First-principles data

monoclinic BaIn2O4 (P2_1/m); MACE-MPA-0 (machine-learned potential); cell volume per atom 16.3 Å³/atom; vs experiment: BaIn2O4 (P21/c): volume 14.68 Å³/atom (diffraction)
B2 VRu (Pm-3m); SevenNet-0 (machine-learned potential); cell volume per atom 13.7 Å³/atom; vs experiment: volume 13.37 Å³/atom (diffraction)
tetragonal Mg3BN3 (P4/mmm), +3% biaxial strain in the (001) plane; LDA; cell volume per atom 11.0 Å³/atom; vs experiment: unstrained Mg3BN3 (P63/mmc): volume 12.46 Å³/atom (diffraction)
trigonal GaB2NAs2 (P3m1), at 6 GPa; PET-OMat-S (machine-learned potential); cell volume per atom 12.9 Å³/atom
tetragonal Ti4NiCu (P4/mmm); PET-OMat-S (machine-learned potential); cell volume per atom 15.0 Å³/atom
BaSrGa2 (P4/mmm); r2SCAN; cell volume per atom 31.6 Å³/atom
rhombohedral GeSn9 (R3m); HISS; cell volume per atom 33.2 Å³/atom
MgGeP2 (I-42d); HSE06; cell volume per atom 21.9 Å³/atom
cubic VPt2Al (Fm-3m); OFR2; cell volume per atom 14.6 Å³/atom
monoclinic Ag2CdGeTeSe3 (Cm); PBEsol; cell volume per atom 27.0 Å³/atom
Li2GeSe3 (Imm2); r2SCAN; cell volume per atom 23.6 Å³/atom
tetragonal NbZn2 (I4/mmm); r²SCAN+rVV10; cell volume per atom 15.0 Å³/atom; vs experiment: NbZn2 (P63/mmc): volume 15.02 Å³/atom (diffraction)